Simulation summary

SnPtS4 (P3m1, trigonal), 2:2 superlattice; r²SCAN+D3(BJ); mean lattice thermal conductivity at 300 K: 36.12 W/(m K); lattice thermal conductivity across the c axis at 300 K: 53.64 W/(m K); lattice thermal conductivity along the c axis at 300 K: 1.081 W/(m K); mean lattice thermal conductivity at 300 K with a single isotope of each element: 37.49 W/(m K)
Lu6N3S2O (C2/m, monoclinic); PBEsol; volume: 14.8 Å³ per atom
Sr3CaSe8 (P2), +1.6% uniaxial strain along [001]; r²SCAN; calculated smallest direct gap: 0.831 eV
YHf2 (R-3m); PBEsol; volume: 24.2 Å³ per atom
CuTi2As3 (P-4m2, tetragonal), fixed CuHf2As3 cell; r²SCAN; mean distance to the nearest neighbour: 2.666 Å; mean distance from the Ti site to its 9 nearest neighbours: 2.793 Å
MnNi7 (Fm-3m, cubic); HSE06; net moment: 1.18 μB per atom
PdSi2 (Fm-3m, cubic), fixed PdAl2 cell; HSE06; density of states within about 0.2 eV of the Fermi level: 0.264 states/eV per atom; mean Fermi velocity: 9.761 10⁵ m/s
kutnohorite CaMnC2O6; WC; net moment: 0.50 μB per atom
OsBiSb (Pmn21, orthorhombic); PET-OMat-S+D3(BJ) (machine-learned potential); energy of formation: 0.17 eV per atom
MgLaPdAg (R3m); PBEsol; lowest optical phonon at the zone centre (negative if imaginary): 89.43 cm⁻¹; resistivity from phonons at 300 K (in the basal plane): 15.76 μΩ cm; resistivity from phonons at 300 K (along c): 40.75 μΩ cm; electron-phonon coupling constant λ: 0.336; electrons' mean free path at 300 K: 8.109 nm
Ti4Nb3 (R-3m, rhombohedral); PET-OMAD-S (machine-learned potential) (remark: doubtful: it relaxed to a cell whose proportions differ from the given one's by over 8%); lowest optical phonon at the zone centre (negative if imaginary): 39.74 cm⁻¹
HfCuP (P-6m2, hexagonal); WC; calculated band gap: 0.00 eV
InAl3N2P2 (P3m1, trigonal); LDA (remark: doubtful: it includes the strain energy of another functional's geometry); energy of formation: -0.57 eV per atom
SrGaB2O6 (R-3), +1% biaxial strain in the (0001) plane, other dimensions held; PET-OMat-S (machine-learned potential) (remark: without LO-TO splitting); top optical phonon: 1157 cm⁻¹
SrTiN2 (P4/nmm); r²SCAN; calculated band gap: 1.18 eV [experimental value: band gap = 1.63 eV (polycrystal, optical absorption edge)]
SrPbCu2O2Se2 (P3m1, trigonal); rVV10; lowest optical phonon at the zone centre (negative if imaginary): 35.58 cm⁻¹